Simulation summary

CsO$_{3}$ (P2$_{1}$) by r²SCAN (remark: doubtful: differences from other cells or methods may come from unequal k-meshes, smearings or other settings; without LO-TO splitting) => highest-frequency Γ mode without LO–TO splitting 1080 1/cm
CaPtP (P6$_{3}$/mmc) by HSE06 (remark: without LO-TO splitting) => highest-frequency Γ mode without LO–TO splitting 343 1/cm
BaAs2P (C2/m) by GGA-PBEsol (remark: without LO-TO splitting) => highest-frequency Γ mode without LO–TO splitting 422 1/cm
CdHg2Zn2Se5 (I-4m2), -2% biaxial strain in the (001) plane by PET-OMat-S (machine-learned potential) (remark: without LO-TO splitting) => highest-frequency Γ mode without LO–TO splitting 208 1/cm
ZnN$_{6}$ (P2$_{1}$/c), ε$_{biax}$ = +1% in the (100) plane by rVV10 (remark: without LO-TO splitting) => highest-frequency Γ mode without LO–TO splitting 2177 1/cm
Mn3AuN (Pm-3m) by HSE06 (remark: not the ground state; without LO-TO splitting) => highest-frequency Γ mode without LO–TO splitting 581 1/cm
Fe$_{5}$Co$_{3}$ (R32) by r²SCAN (remark: without LO-TO splitting) => highest-frequency Γ mode without LO–TO splitting 350 1/cm
PtS (P4$_{2}$/mmc), +0.75% shear, axes [110] and [001] by GGA-PBEsol (remark: without LO-TO splitting) => highest-frequency Γ mode without LO–TO splitting 477 1/cm
ordered VSi$_{0.75}$Ge$_{0.25}$ (R3) by r²SCAN (remark: without LO-TO splitting) => highest-frequency Γ mode without LO–TO splitting 461 1/cm
In$_{3}$BP$_{4}$ (Pmm2) by r²SCAN (remark: without LO-TO splitting) => highest-frequency Γ mode without LO–TO splitting 643 1/cm
V$_{2}$SiO$_{5}$ (I4$_{1}$/amd), -4.5% strain along the [001] axis, no transverse cell relaxation by r²SCAN (remark: without LO-TO splitting) => highest-frequency Γ mode without LO–TO splitting 1017 1/cm
CuF$_{3}$ (C2/m), ε$_{biax}$ = -1.6% in the (001) plane by r2SCAN+D3(BJ) (remark: without LO-TO splitting) => highest-frequency Γ mode without LO–TO splitting 526 1/cm
CrSnO$_{2}$ (P6$_{3}$/mmc), +1.5% (11$\bar{2}$0) biaxial strain, out-of-plane dimension fixed by GGA-PBEsol (remark: without LO-TO splitting) => highest-frequency Γ mode without LO–TO splitting 518 1/cm
Ga2BN2P (Imm2), +1% uniaxial strain along [001] by r²SCAN (remark: without LO-TO splitting) => highest-frequency Γ mode without LO–TO splitting 809 1/cm
B2 CoSi, ε$_{biax}$ = -2.25% in the (001) plane by LDA (remark: without LO-TO splitting) => highest-frequency Γ mode without LO–TO splitting 300 1/cm; vs experimental value: unstrained CoSi (B20 cubic, P213): highest zone-centre phonon 423.4 cm⁻¹ (single crystal, 40 K, inelastic neutron scattering)
LaCuO (P4/nmm) by GGA-PBEsol (remark: without LO-TO splitting) => highest-frequency Γ mode without LO–TO splitting 468 1/cm